With PET-MAD-S 1.6 (machine-learned potential), we obtain for C40 titanium disilicide (-1% biaxial strain in the (10-10) plane) an average volume per atom of 14 Å³/atom. Experiment gives unstrained TiSi2 (Fddd) a volume of 14.14 Å³/atom (diffraction).

With HSE06+BSE, we obtain for tetragonal WMoPb₂O₈ [I4̄, #82] a lowest direct exciton binding energy of 0.589 eV, an E_opt (first bright exciton) of 3.687 eV and a BSE refractive index at 589 nm of 2.450.

With PET-MAD-S 1.6 (machine-learned potential), we obtain for tetragonal ZnZrMg [P4/nmm, #129] (remark: doubtful: it relaxed to a cell whose proportions differ from the given one's by over 8%) an average volume per atom of 20 Å³/atom.

Calculations on GeSiO4 [Cmmm] with PBEsol yield a theoretical lowest direct bandgap of 3.040 eV.

With rev-vdW-DF2, we obtain for a two-dimensional structure of Ga₂Sb₂STe₅ a theoretical energy band gap of 0.0 eV.

Calculations on tetragonal Sn₄MnNi₃La₂ [P4̄m2, #115] with AM05 (remark: not the ground state) yield a theoretical energy band gap of 0.0 eV.

Calculations on hexagonal Au₅Pu [P6/mmm, #191] with PBEsol yield an electronic DOS in a window of about ±0.2 eV centered on the Fermi energy of 2.406 states/eV per atom, a spin polarization near the Fermi level of 85.35 %, a G_VRH of 37.05 GPa, a Young's modulus (Voigt–Reuss–Hill average) of 101.7 GPa, an elastic tensor component C11 of 191.0 GPa and an elastic tensor component C12 of 98.05 GPa.

With vdW-DF2, we obtain for MoWCoAl6 [P2] an electronic DOS in a window of about ±0.2 eV centered on the Fermi energy of 0.523 states/eV per atom.

Calculations on orthorhombic TiHf₂SiO₈ [Cmm2, #35] with HSE06 yield a theoretical energy band gap of 3.7 eV.

Calculations on HfNi6Ge6 [P6/mmm] (+1.5% biaxial strain in the (0001) plane) with HSE06 yield an electronic DOS in a window of about ±0.4 eV centered on the Fermi energy of 0.390 states/eV per atom, a strain energy of 5.489 meV/atom and an average in-plane stress (σ_xx + σ_yy)/2 (tensile > 0) of 4.437 GPa.

With HSE06, we obtain for BaCdIrZn6 [P3m1] an electronic DOS in a window of about ±0.2 eV centered on the Fermi energy of 0.373 states/eV per atom.

With LDA, we obtain for monoclinic BiNa₅O₅ [C2/m, #12] (remark: doubtful: it includes the strain energy of another functional's geometry) a ΔE_f of -1.6 eV/atom.

Calculations on orthorhombic Hg₂Pb₃Se₂Te₃ [Immm, #71] with PBEsol yield an average volume per atom of 29 Å³/atom.

Calculations on tetragonal Ga₂Cu₆Ca [P4/mmm, #123] with rMS-RPBEl yield an electronic DOS in a window of about ±0.2 eV centered on the Fermi energy of 0.351 states/eV per atom.

With AM05, we obtain for hexagonal Nb₂MgB₆ [P6/mmm, #191] a theoretical energy band gap of 0.0 eV.

With HSE06, we obtain for orthorhombic Mn₂KH₇ [Cmmm, #65] an electronic DOS in a window of about ±0.2 eV centered on the Fermi energy of 0.055 states/eV per atom, a spin polarization near the Fermi level of 99.93 % and a highest spin magnetic moment among all atomic sites of 3.557 μB.